Calculated properties

According to DFT-LDA, tetragonal Al2B3N5 (I-4m2) (pressurized to 2 GPa) has an atomic volume of 7.4 Å³/atom.
At the r²SCAN+D3(BJ) level, triclinic BeAg2SnTeSe3 (P1) shows an atomic volume of 25.4 Å³/atom.
At the DFT-LDA level, α-CdSO4 (Pmn2_1) shows an atomic volume of 11.6 Å³/atom. When CdSO4 (Pmn21) is measured, the volume is 12.12 Å³/atom (diffraction).
At the HSE06 hybrid DFT level, orthorhombic ordered YPd2Sn0.5Si1.5 (Amm2) shows an atomic volume of 18.2 Å³/atom.
At the rVV10 level, SnSeS4 (P2/m) (at 2 GPa) shows an atomic volume of 21.6 Å³/atom.
According to r²SCAN+SOC, orthorhombic intermetallic MgRuGa (Cmcm) has an atomic volume of 15.7 Å³/atom.
According to r2SCAN meta-GGA, zinc-blende ZnSe has an atomic volume of 22.7 Å³/atom. In the lab, it shows a volume of 22.76 Å³/atom (diffraction).
According to SevenNet-l3i5 (machine-learned potential), ZnNi2Ga (P4/mmm) (remark: doubtful: it relaxed to a cell whose proportions differ from the given one's by over 8%) has an atomic volume of 12.3 Å³/atom.
At the GAM level, trigonal intermetallic TiNbNi2Zn2 (P-3m1) shows an atomic volume of 14.0 Å³/atom.
According to HSE06 hybrid DFT, MoIr2 (Cmcm) has an atomic volume of 14.3 Å³/atom.
According to rSCAN, trigonal GaAlBP3 (P3m1) (pressurized to 4 GPa) has an atomic volume of 17.0 Å³/atom.
According to DFT (PBEsol), tetragonal HfIr2B2 (hafnium iridium boride) (I4/mmm) has an atomic volume of 12.2 Å³/atom.
At the HSE06 hybrid DFT level, trigonal KAsS2 (P-3m1) shows an atomic volume of 22.9 Å³/atom.
At the HSE06 hybrid DFT level, monoclinic Pb3CdTe4 (lead cadmium telluride) (C2/m) shows an atomic volume of 32.9 Å³/atom.
At the r2SCAN meta-GGA level, ScGaAl2N4 (Cmmm) shows an atomic volume of 9.4 Å³/atom.
According to r²SCAN+rVV10, FrBiBr6 (R-3) has an atomic volume of 35.1 Å³/atom.
At the DFT (PBEsol) level, orthorhombic Ca4MgTe4S (Immm) shows an atomic volume of 28.5 Å³/atom.
According to rVV10, hexagonal HfS2 (hafnium sulfide) (P6_3mc) has an atomic volume of 22.9 Å³/atom.
According to PET-OMat-S+D3(BJ) (machine-learned potential), trigonal WSSe (P-3m1) (biaxially strained by -1.6% in the (0001) plane) has an atomic volume of 18.3 Å³/atom.
According to PET-OMAD-S (machine-learned potential), hexagonal Pt3Pd3Ge2Si (P-6) has an atomic volume of 14.8 Å³/atom.
According to DFT (PBEsol), Mg2Si (P4/nmm) has an atomic volume of 19.7 Å³/atom. As measured, Mg2Si (Fm-3m) has a volume of 21.34 Å³/atom (diffraction).
According to HSE06 hybrid DFT, cubic Cs2NaAlF6 has an atomic volume of 16.3 Å³/atom. In experiments on Cs2NaAlF6 (R-3m), the volume is 16.46 Å³/atom (diffraction).
At the r2SCAN meta-GGA level, monoclinic Mg2Zn4S2Te3Se (C2) shows an atomic volume of 25.6 Å³/atom.
According to HSE06 hybrid DFT, stannite Cu2ZnGeS4 (I-42m) has an atomic volume of 18.9 Å³/atom.